Simulation summary

With r2SCAN+U+rVV10, we obtain for α-VTeO<sub>4</sub> a computed V(∂E<sub>g</sub>^dir/∂V) of 2.86 eV, a relative change in magnetic moment per unit volumetric strain, (dM/M)/(dV/V) of 0.14 and a bulk modulus of elasticity of 37.5 GPa.

Calculations on W<sub>2</sub>TeSe<sub>3</sub> [P-6m2] with r2SCAN+rVV10 yield a computed V(∂E<sub>g</sub>^dir/∂V) of -1.93 eV and a bulk modulus of elasticity of 38.3 GPa.

Calculations on BiAgRb<sub>2</sub> [Cmcm] with r2SCAN+rVV10 yield a computed V(∂E<sub>g</sub>^dir/∂V) of -2.73 eV and a bulk modulus of elasticity of 16.9 GPa.

With r2SCAN+U, we obtain for Fe<sub>3</sub>As<sub>2</sub>O<sub>16</sub> [P1] a computed V(∂E<sub>g</sub>^dir/∂V) of 1.06 eV, a relative change in magnetic moment per unit volumetric strain, (dM/M)/(dV/V) of 0.10 and a bulk modulus of elasticity of 38.0 GPa.

Calculations on Ta<sub>3</sub>O<sub>7</sub>F [Cmmm] with r2SCAN meta-GGA yield a computed V(∂E<sub>g</sub>^dir/∂V) of 0.45 eV and a bulk modulus of elasticity of 241 GPa.

With r2SCAN+rVV10, we obtain for Al<sub>4</sub>InAgSe<sub>8</sub> [C2] a computed V(∂E<sub>g</sub>^dir/∂V) of -1.91 eV and a bulk modulus of elasticity of 41.1 GPa.

Calculations on In3SbS6 [P21/m] with r2SCAN+rVV10 yield a computed V(∂E<sub>g</sub>^dir/∂V) of 0.02 eV and a bulk modulus of elasticity of 31.0 GPa.

Calculations on β-TeO2 [Pbca] with r2SCAN+rVV10 yield a computed V(∂E<sub>g</sub>^dir/∂V) of 5.46 eV and a bulk modulus of elasticity of 28.6 GPa. Experimentally, it has a bulk modulus of 51.3 GPa (orthorhombic).

Calculations on Pb<sub>2</sub>PO<sub>4</sub>I [P2<sub>1</sub>/c] with r2SCAN meta-GGA yield a computed V(∂E<sub>g</sub>^dir/∂V) of -2.61 eV and a bulk modulus of elasticity of 26.0 GPa.

With r2SCAN+rVV10, we obtain for In<sub>2</sub>CaSe<sub>4</sub> [I422] a computed V(∂E<sub>g</sub>^dir/∂V) of -0.48 eV and a bulk modulus of elasticity of 35.1 GPa.

With r2SCAN meta-GGA, we obtain for MoBaO<sub>4</sub> [P2<sub>1</sub>/m] a computed V(∂E<sub>g</sub>^dir/∂V) of 1.66 eV and a bulk modulus of elasticity of 29.6 GPa. In the lab, MoBaO4 (scheelite, I41/a) shows a bulk modulus of 56 GPa (high-pressure synchrotron powder X-ray diffraction).

Calculations on HfMgY<sub>2</sub>O<sub>6</sub> [R3] with r2SCAN meta-GGA yield a computed V(∂E<sub>g</sub>^dir/∂V) of -0.55 eV and a bulk modulus of elasticity of 131 GPa.

With r2SCAN meta-GGA, we obtain for Al<sub>5</sub>P<sub>3</sub>S<sub>3</sub> [Pmm2] a computed V(∂E<sub>g</sub>^dir/∂V) of 2.64 eV and a bulk modulus of elasticity of 59.5 GPa.

With r2SCAN+rVV10, we obtain for ScBi<sub>3</sub>S<sub>6</sub> [R-3] a computed V(∂E<sub>g</sub>^dir/∂V) of 4.12 eV and a bulk modulus of elasticity of 55.5 GPa.

Calculations on C10H12CdN10O12 [P-1] with r2SCAN+rVV10 yield a computed V(∂E<sub>g</sub>^dir/∂V) of 1.24 eV and a bulk modulus of elasticity of 18.4 GPa.

With r2SCAN meta-GGA, we obtain for SrLaAl3O7 [Cmm2] a computed V(∂E<sub>g</sub>^dir/∂V) of -3.43 eV and a bulk modulus of elasticity of 118 GPa.

With r2SCAN+rVV10, we obtain for Sr<sub>2</sub>CsBr<sub>5</sub> [Immm] a computed V(∂E<sub>g</sub>^dir/∂V) of -1.38 eV and a bulk modulus of elasticity of 21.7 GPa.

Calculations on BiB2O4(OH) [P31] with r2SCAN meta-GGA yield a computed V(∂E<sub>g</sub>^dir/∂V) of -2.68 eV and a bulk modulus of elasticity of 99.9 GPa.

Calculations on CaLaMgNbO6 [Cm] with r2SCAN meta-GGA yield a computed V(∂E<sub>g</sub>^dir/∂V) of -1.82 eV and a bulk modulus of elasticity of 149 GPa.

With r2SCAN+U, we obtain for Ta<sub>2</sub>Ce<sub>2</sub>O<sub>7</sub>Cl<sub>2</sub> [C2/m] a computed V(∂E<sub>g</sub>^dir/∂V) of 2.30 eV, a relative change in magnetic moment per unit volumetric strain, (dM/M)/(dV/V) of 0.11 and a bulk modulus of elasticity of 128 GPa.

Calculations on SrVO<sub>5</sub>P [C2/c] with r2SCAN+U yield a computed V(∂E<sub>g</sub>^dir/∂V) of 0.11 eV, a relative change in magnetic moment per unit volumetric strain, (dM/M)/(dV/V) of 0.21 and a bulk modulus of elasticity of 120 GPa.

Calculations on Cu<sub>3</sub>YPb<sub>2</sub>Ba<sub>2</sub>O<sub>8</sub> [P222<sub>1</sub>] with r2SCAN meta-GGA yield a computed V(∂E<sub>g</sub>^dir/∂V) of -2.87 eV, a relative change in magnetic moment per unit volumetric strain, (dM/M)/(dV/V) of 0.18 and a bulk modulus of elasticity of 90.4 GPa.

With r2SCAN meta-GGA, we obtain for Ta<sub>3</sub>LaBa<sub>3</sub>O<sub>12</sub> [R3m] a computed V(∂E<sub>g</sub>^dir/∂V) of -1.30 eV and a bulk modulus of elasticity of 135 GPa.

With r2SCAN+rVV10, we obtain for SrH<sub>4</sub>P<sub>2</sub>O<sub>6</sub> [P-1] a computed V(∂E<sub>g</sub>^dir/∂V) of -0.69 eV and a bulk modulus of elasticity of 28.3 GPa.